Calculated properties

PW91 gives ZrSnSi2O8 (space group Immm) ((001)-plane biaxial strain: -4.5%) (remark: doubtful: it includes the strain energy of another functional's geometry) a strain energy Es of 136.8 meV atom⁻¹.
GGA-PBE gives TiMoN2 (space group P-3m1) ((0001)-plane biaxial strain: +0.5%) a lattice strain perpendicular to the (0001) planes of -0.230 %.
r2SCAN meta-GGA gives ZnTi2P2Cl2 (space group Cm) (remark: doubtful: it includes the strain energy of another functional's geometry) a formation energy per atom of -0.97 eV atom⁻¹.
PET-OMat-S (machine-learned potential) gives BaTi2HfO6 (space group R32) (at 3 GPa) a volume of 12.3 A^3/atom.
r2SCAN meta-GGA predicts that hcp Lu has a frequency of the lowest Γ-point optical mode (negative values denote imaginary frequencies) of 72.47 cm^-1.
GGA-PBE predicts that SnTeO4 (space group Cmmm) has a K0 of 155 GPa.
HSE06@PBE predicts that YAlPAs (space group R3m) has a calculated minimum vertical band gap of 2.333 eV.
r²SCAN+D4 predicts that NaMgF3 (space group Pnma) has a ⟨ε∞⟩ of 1.902 and a direction-averaged n(0) of 1.379. In experiments on NaMgF3 (Pnma), the refractive index is 1.364 (at 589 nm, 298 K, mean refractive index in sodium light).